First-principles data

EAM (force field) gives orthorhombic CuAl$_5$ (Pmmn) a G$_{VRH}$ of 39.23 GPa, a Hill-averaged Young's modulus of 106.2 GPa, a Poisson's ratio (Hill) of 0.353, an isotropic aggregate V$_P$ of 6.811 km s⁻¹, a transverse wave speed c$_T$ in a polycrystalline solid of 3.246 km s⁻¹ and a θ$_D$ from the mean sound velocity of 443.2 K.

DFT (LDA) gives GaAlNP (P3m1) a G$_{VRH}$ of 55.92 GPa, a Hill-averaged Young's modulus of 144.3 GPa, a C$_{11}$ of 176.6 GPa, a C$_{12}$ of 82.79 GPa, a C$_{13}$ of 63.14 GPa and a C$_{33}$ of 272.4 GPa.

PET-OMat-S (machine-learned potential) gives monoclinic YScAl$_2$N$_4$ (P2/m) a G$_{VRH}$ of 111.4 GPa and a Hill-averaged Young's modulus of 282.1 GPa.

PET-OMat-S (machine-learned potential) predicts that tetragonal MgLuIn$_3$Al$_3$ (P$\bar{4}$m2) has a G$_{VRH}$ of 19.81 GPa, a Hill-averaged Young's modulus of 53.15 GPa, a C$_{11}$ of 92.56 GPa, a C$_{12}$ of 31.98 GPa, a C$_{13}$ of 43.02 GPa and a C$_{33}$ of 83.13 GPa.

PET-MAD-S 1.6 (machine-learned potential) predicts that half-Heusler ZrPdSn has a G$_{VRH}$ of 57.97 GPa, a Hill-averaged Young's modulus of 150.1 GPa, a C$_{11}$ of 189.4 GPa, a C$_{12}$ of 88.41 GPa, a C$_{44}$ of 63.56 GPa and a Poisson's ratio (Hill) of 0.295.

In the lab, InAs (F-43m) shows a shear modulus of 29.5 GPa (isotropic average of measured elastic constants) and a Young's modulus of 74 GPa. GFN1-xTB (tight binding) predicts that 2H-InAs has a G$_{VRH}$ of 14.79 GPa, a Hill-averaged Young's modulus of 40.59 GPa, a C$_{11}$ of 73.53 GPa, a C$_{12}$ of 44.27 GPa, a C$_{13}$ of 37.72 GPa and a C$_{33}$ of 90.90 GPa.

PET-OMAD-S (machine-learned potential) predicts that PtPdGeSi (Pm) has a G$_{VRH}$ of 54.98 GPa and a Hill-averaged Young's modulus of 147.9 GPa.

DFT-PBEsol gives cubic ThPb$_3$ (Pm$\bar{3}$m) a G$_{VRH}$ of 23.29 GPa, a Hill-averaged Young's modulus of 62.65 GPa, a C$_{11}$ of 85.30 GPa, a C$_{12}$ of 58.38 GPa, a C$_{44}$ of 33.62 GPa and a Poisson's ratio (Hill) of 0.345.

DFT-PBE predicts that rock salt MgSe has a G$_{VRH}$ of 41.74 GPa, a Hill-averaged Young's modulus of 102.0 GPa, a ΔE relative to the WZ phase of 19.69 meV/atom, a Poisson's ratio (Hill) of 0.222 and an isotropic aggregate V$_P$ of 5.330 km s⁻¹.

MACE-MPA-0+D3(BJ) (machine-learned potential) predicts that tetragonal PbTi$_2$SnO$_6$ (P4/mmm) has a G$_{VRH}$ of 92.63 GPa, a Hill-averaged Young's modulus of 239.6 GPa, a C$_{11}$ of 317.4 GPa, a C$_{12}$ of 130.6 GPa, a C$_{13}$ of 131.1 GPa and a C$_{33}$ of 317.7 GPa.

MACE-MPA-0 (machine-learned potential) predicts that PdCuSn8 (C222) has a G$_{VRH}$ of 12.28 GPa and a Hill-averaged Young's modulus of 34.12 GPa.

DFT-r2SCAN gives pyrite-type PtAs$_2$ a G$_{VRH}$ of 98.67 GPa, a Hill-averaged Young's modulus of 243.8 GPa, a C$_{11}$ of 333.1 GPa, a C$_{12}$ of 64.04 GPa and a C$_{44}$ of 80.03 GPa.

PET-MAD-S 1.6 (machine-learned potential) predicts that trigonal Sn$_3$C$_3$Si$_2$ (P3m1) has a G$_{VRH}$ of 59.65 GPa, a Hill-averaged Young's modulus of 152.7 GPa, a C$_{11}$ of 174.2 GPa, a C$_{12}$ of 64.94 GPa, a C$_{13}$ of 82.29 GPa and a C$_{33}$ of 255.7 GPa.

MACE-MPA-0 (machine-learned potential) predicts that tetragonal Mn$_3$Cu$_3$CdAl$_5$ (P4mm) has a G$_{VRH}$ of 34.12 GPa, a Hill-averaged Young's modulus of 92.23 GPa, a C$_{11}$ of 164.3 GPa, a C$_{12}$ of 78.40 GPa, a C$_{13}$ of 105.6 GPa and a C$_{33}$ of 99.36 GPa.

Experiment gives PbSiO3 (amorphous) a Young's modulus of 44.08 GPa. MACE-MPA-0+D3(BJ) (machine-learned potential) predicts that PbSiO3 (Cmcm) has a G$_{VRH}$ of 72.47 GPa, a Hill-averaged Young's modulus of 181.7 GPa, a Poisson's ratio (Hill) of 0.253, an isotropic aggregate V$_P$ of 5.152 km s⁻¹, a transverse wave speed c$_T$ in a polycrystalline solid of 2.961 km s⁻¹ and a θ$_D$ from the mean sound velocity of 435.3 K.

DFT-r2SCAN predicts that double perovskite Ba$_2$ScSbO$_6$ has a G$_{VRH}$ of 100.6 GPa and a Hill-averaged Young's modulus of 247.8 GPa.

SevenNet-l3i5 (machine-learned potential) gives trigonal K$_2$Ge$_2$CS (P3m1) a G$_{VRH}$ of 24.83 GPa, a Hill-averaged Young's modulus of 61.43 GPa, a C$_{11}$ of 82.51 GPa, a C$_{12}$ of 24.72 GPa, a C$_{13}$ of 13.24 GPa and a C$_{33}$ of 83.52 GPa.

PET-OMat-S (machine-learned potential) gives CdCrSeTe (R3m) a G$_{VRH}$ of 8.89 GPa, a Hill-averaged Young's modulus of 24.87 GPa, a C$_{11}$ of 59.83 GPa, a C$_{12}$ of 36.97 GPa, a C$_{13}$ of 30.24 GPa and a C$_{33}$ of 53.10 GPa.

PET-OMat-S (machine-learned potential) predicts that Mg4SnSe4Te (R3m) has a G$_{VRH}$ of 33.07 GPa, a Hill-averaged Young's modulus of 82.30 GPa, a C$_{11}$ of 95.25 GPa, a C$_{12}$ of 32.22 GPa, a C$_{13}$ of 32.41 GPa and a C$_{33}$ of 98.25 GPa.

PET-OMAD-S (machine-learned potential) gives cubic Li$_2$PtSb (F$\bar{4}$3m) a G$_{VRH}$ of 27.52 GPa, a Hill-averaged Young's modulus of 74.46 GPa, a C$_{11}$ of 93.75 GPa, a C$_{12}$ of 79.74 GPa, a C$_{44}$ of 62.08 GPa and a Poisson's ratio (Hill) of 0.353.

PET-OMat-S (machine-learned potential) predicts that LiAgIn2S4 (I-4) has a G$_{VRH}$ of 16.98 GPa, a Hill-averaged Young's modulus of 44.98 GPa, a C$_{11}$ of 55.77 GPa, a C$_{12}$ of 35.29 GPa, a C$_{13}$ of 36.43 GPa and a C$_{33}$ of 57.13 GPa.

PET-MAD-S 1.6 (machine-learned potential) gives tetragonal Zn$_4$Sb$_2$S (P4/mmm) a G$_{VRH}$ of 24.49 GPa, a Hill-averaged Young's modulus of 64.83 GPa, a C$_{11}$ of 107.8 GPa, a C$_{12}$ of 34.95 GPa, a C$_{13}$ of 34.52 GPa and a C$_{33}$ of 129.0 GPa.

EAM (force field) predicts that L12 PdAu$_3$ (Pm$\bar{3}$m) has a G$_{VRH}$ of 33.57 GPa, a Hill-averaged Young's modulus of 94.60 GPa, a C$_{11}$ of 198.1 GPa, a C$_{12}$ of 161.5 GPa, a C$_{44}$ of 50.34 GPa and a Poisson's ratio (Hill) of 0.409.

MACE-MPA-0 (machine-learned potential) predicts that monoclinic TaWNbAsP$_2$ (Cm) has a G$_{VRH}$ of 123.5 GPa, a Hill-averaged Young's modulus of 315.7 GPa, a Poisson's ratio (Hill) of 0.279, an isotropic aggregate V$_P$ of 6.173 km s⁻¹, a transverse wave speed c$_T$ in a polycrystalline solid of 3.420 km s⁻¹ and a θ$_D$ from the mean sound velocity of 454.1 K.

SevenNet-l3i5 (machine-learned potential) gives tetragonal CoFe$_2$Pt (P4/mmm) (remark: not the ground state) a G$_{VRH}$ of 71.92 GPa, a Hill-averaged Young's modulus of 195.7 GPa, a highest zone-center phonon frequency of the computed cell of 251.8 cm-1 and a Poisson's ratio (Hill) of 0.361.

EAM (force field) gives orthorhombic CoMo$_3$ (Immm) (remark: not the ground state) a G$_{VRH}$ of 90.79 GPa, a Hill-averaged Young's modulus of 233.9 GPa, a Poisson's ratio (Hill) of 0.288, an isotropic aggregate V$_P$ of 5.633 km s⁻¹, a transverse wave speed c$_T$ in a polycrystalline solid of 3.072 km s⁻¹ and a θ$_D$ from the mean sound velocity of 414.0 K.

MACE-MPA-0 (machine-learned potential) gives rhombohedral Ti$_2$Si$_3$C$_5$ (R3m) a G$_{VRH}$ of 79.90 GPa, a Hill-averaged Young's modulus of 209.6 GPa, a C$_{11}$ of 338.1 GPa, a C$_{12}$ of 137.3 GPa, a C$_{13}$ of 103.0 GPa and a C$_{33}$ of 314.0 GPa.

PET-OMAD-S (machine-learned potential) gives hexagonal HfZrN$_2$ (P$\bar{6}$m2) a G$_{VRH}$ of 149.3 GPa, a Hill-averaged Young's modulus of 369.8 GPa, a C$_{11}$ of 444.8 GPa, a C$_{12}$ of 148.9 GPa, a C$_{13}$ of 119.5 GPa and a C$_{33}$ of 458.1 GPa.

MACE-MPA-0 (machine-learned potential) gives cubic Ni$_2$AuSn (Fm$\bar{3}$m) a G$_{VRH}$ of 28.76 GPa, a Hill-averaged Young's modulus of 81.33 GPa, a C$_{11}$ of 167.3 GPa, a C$_{12}$ of 152.3 GPa, a C$_{44}$ of 64.24 GPa and a Poisson's ratio (Hill) of 0.414.

Experimentally, Mg2Ge (Fm-3m) has a shear modulus of 46.8 GPa (Voigt average from measured stiffnesses), a C11 of 117.9 GPa, a C12 of 23 GPa and a C44 of 47 GPa (single crystal, 298 K, adiabatic). PET-OMAD-S (machine-learned potential) gives antifluorite Mg$_2$Ge (Fm$\bar{3}$m) a G$_{VRH}$ of 35.31 GPa, a Hill-averaged Young's modulus of 85.27 GPa, a C$_{11}$ of 95.57 GPa, a C$_{12}$ of 25.05 GPa, a C$_{44}$ of 35.35 GPa and a Poisson's ratio (Hill) of 0.207.

PET-OMat-S+D3(BJ) (machine-learned potential) gives trigonal W$_2$Mo$_2$Se$_5$Te$_3$ (P3m1) a G$_{VRH}$ of 33.86 GPa, a Hill-averaged Young's modulus of 84.15 GPa, a C$_{11}$ of 156.9 GPa, a C$_{12}$ of 46.79 GPa, a C$_{13}$ of 17.27 GPa and a C$_{33}$ of 66.98 GPa.

DFT (LDA) predicts that γ-In$_2$S$_3$ has a G$_{VRH}$ of 21.50 GPa, a Hill-averaged Young's modulus of 55.15 GPa, a C$_{11}$ of 124.0 GPa, a C$_{12}$ of 42.56 GPa and a C$_{13}$ of 18.30 GPa.